Simulation summary

According to r²SCAN, Ta4RuC3 in R-3m has a volume of 12.5 Å³/atom.
According to r²SCAN+rVV10, Na₂Be₂GeSe in Pmm2, No. 25 has a magnetic moment of 0.00 μB/atom.
At the r²SCAN+rVV10 level, KNaPdC₂ in P3̄m1, No. 164 shows a magnetic moment of 0.00 μB/atom.
At the a Pourbaix diagram (r²SCAN+U, with tabulated energies of ions and oxides) level, PbNiO₃ in R3c, No. 161 shows a largest share of its atoms other than O and H that dissolve or leave as gas at pH 14 from 0.6 to 1.5 V of 100 % and a volume of the solids with oxygen that it turns into where it is least stable at pH 14 from 0.6 to 1.5 V, over its own of 0.0.
According to r²SCAN, Li9Sm3Tl4 in C2 has a volume of 21.5 Å³/atom.
At the r²SCAN level, La₂Pt₂Sn in Immm, No. 71 shows a volume of 24.4 Å³/atom.
At the r²SCAN+rVV10 level, K₃BiBr₆ in R3, No. 146 shows a calculated least direct gap of 4.08 eV.
At the r²SCAN+rVV10 level, K6U2Mo4O21 in P-1 shows a formation energy of -2.54 eV/atom.